r2SCAN+rVV10 predicts that AsTe (Cmcm) (remark: doubtful) has a mean carrier speed at the Fermi energy of 11.43 10⁵ m/s.
r2SCAN predicts that In₄AlN₃As₂ (Cm) (uniaxially strained by +1% along [010]) has a calculated band-gap energy of 0.00 eV.
r2SCAN gives FrCrTe2 (R-3m) a bulk modulus K of 34 GPa.
PBEsol predicts that AlGaN₂ (P3m1) (uniaxially strained by +2.4% along [0001]) has a unit-cell edge length a of 3.133 Å, a c lattice constant of 5.218 Å, a density of 4.670 g/cm³, an avg. NN distance rNN of 1.920 Å, a shortest N–neighbor distance in the first coordination shell of 1.909 Å and a distance from nitrogen to the furthest atom in its first coordination sphere of 1.985 Å.
r2SCAN predicts that CoPt₂Pd₅ (I4/mmm) (in the ferromagnetic phase) has a DOS near EF (about ±0.4 eV) of 1.149 states/eV per atom, a spin polarization near EF of -37.93 % and a maximum local spin moment of 2.347 μ_B.
HISS gives Ag₂MgSnSTe₃ (Cc) a calculated band-gap energy of 1.23 eV.
r2SCAN predicts that KMn₂F₇ (Cmmm) has a DOS near EF (about ±0.2 eV) of 0.071 states/eV per atom, a spin polarization near EF of 100 % and a maximum local spin moment of 3.446 μ_B.
r2SCAN+D3(BJ) predicts that C6H16O14 (P-1) (at 4 GPa) has a volume of 6.5 A^3/atom. As measured, C6H16O14 (P-1) at ambient pressure has a volume of 7.50 Å³/atom (295 K, diffraction).
LDA predicts that MgZnBiSbN₄ (Pc) ((001) plane strained biaxially by +1%) has a calculated band-gap energy of 0.92 eV.
PET-OMat-S (machine-learned potential) predicts that ScPtCuZn (F4̄3m) has a VRH shear modulus G of 16.53 GPa, an isotropic Young's modulus in the Voigt–Reuss–Hill (VRH) scheme of 47.48 GPa, a second-order elastic constant C11 of 128.5 GPa, a second-order elastic constant C12 of 120.4 GPa, a second-order elastic constant C44 of 37.84 GPa and a polycrystalline Poisson's ratio ν (Hill average) of 0.436.
LDA predicts that a two-dimensional crystal of GeBiGaTe₄ (remark: doubtful) has a work function φ of 4.96 eV.
HSE06 predicts that β-CsPbBr₃ (uniaxially strained by -1% along [001]) has a volume of 41.1 A^3/atom. Measurements on unstrained CsPbBr3 (Pnma) find a volume of 39.83 Å³/atom (diffraction).
r2SCAN+SOC gives GdCr2Ge2 (I4/mmm) (on the lattice of NpCr2Ge2) a net magnetic moment μ of 1.40 μB per atom.
PBEsol+DMFT gives Ta2MoOs (Fm-3m) a largest lasting magnetic moment of any d shell in the paramagnetic regime of 0.012 μ_B, a maximum instantaneous local moment of a d shell of 1.657 μ_B and an effective mass enhancement of 1.027.
rev-vdW-DF2 predicts that ZnIn₂GeO₆ (P3̄m1) (remark: doubtful: the cell is unstable against strain in DFT) has a second-order elastic constant C11 of 156.8 GPa, a second-order elastic constant C12 of 104.3 GPa, a second-order elastic constant C13 of 53.13 GPa, a second-order elastic constant C33 of 70.43 GPa and a second-order elastic constant C44 of -8.44 GPa.
CHGNet 0.3.0 (machine-learned potential) predicts that Ni₃Zn (I4/mmm) has a bulk modulus K of 150 GPa.
LDA gives Fe7Pt (Pmmm) (on the lattice of Fe7Ni) a net magnetic moment μ of 2.12 μB per atom.
HSE06 gives TaNbSi₃C₅ (P3m1) (+2% uniaxial deformation along [11̄00], cell otherwise fixed) a DOS near EF (about ±0.2 eV) of 0.214 states/eV per atom.
HSE06+D3(BJ) predicts that Sb₃Ga₃N₅As (P3m1) ((0001) plane strained biaxially by -0.5%) has a calculated band-gap energy of 0.00 eV.
PET-MAD-S 1.6 (machine-learned potential) gives In3HfRh8 (P3m1) a lowest optical-branch frequency at the BZ center (negative for an imaginary mode) of -113.2 cm-1.
optPBE-vdW gives LaYMnRh₂ (Pmmm) a DOS near EF (about ±0.4 eV) of 0.847 states/eV per atom, a spin polarization near EF of -26.63 % and a maximum local spin moment of 3.564 μ_B.
r2SCAN+rVV10 predicts that AlB2-type CrB₂ (P6/mmm) has a net magnetic moment μ of 0.67 μB per atom.
BLYP predicts that Pt₂Co₃ (P3̄m1) has a net magnetic moment μ of 1.31 μB per atom.
PBEsol gives HT-TiPtGe (under +4.5% shear between [001] and [100]) a calculated band-gap energy of 0.00 eV.
r2SCAN gives CdZn₃O₄ (R3̄m) ((0001) plane strained biaxially by -1%) a unit-cell edge length a of 3.063 Å, a c lattice constant of 30.89 Å, a density of 7.394 g/cm³, an avg. NN distance rNN of 2.163 Å, a shortest Cd–neighbor distance in the first coordination shell of 2.325 Å and a distance from cadmium to the furthest atom in its first coordination sphere of 2.325 Å.
MGGAC predicts that CsCaSbCl₆ (P312) has an average electron effective mass of 1.51 m_0.
LDA gives rock-salt GeS (Fm3̄m) a volume of 18.5 A^3/atom. As measured, GeS (Pnma) has a volume of 20.48 Å³/atom (diffraction).
r2SCAN predicts that 5H-BaCrO₃ (constrained to the BaVO₃ lattice) has an avg. NN distance rNN of 2.090 Å and a mean distance between the chromium site and the 6 closest atoms of 1.935 Å.
BEEF-vdW predicts that Rh4Co5Ni (P-6m2) (+3% uniaxial strain along [11-20], other dimensions held) has a DOS near EF (about ±0.2 eV) of 1.302 states/eV per atom, a spin polarization near EF of -14.73 % and a maximum local spin moment of 1.815 μ_B.
HLE17 gives FeSbTe (P2₁/c) (uniaxially strained by +1.5% along [100]) a calculated minimum direct band gap of 0.381 eV.
r2SCAN predicts that Ga₂Al₃BAs₆ (Cm) ((010) plane strained biaxially by -1.2%) has a volume of 20.9 A^3/atom.
PBEsol gives SrLa₂Se₂F₄ (I4/mmm) (constrained to the SrLa₂S₂F₄ lattice) a bulk modulus K of 110 GPa.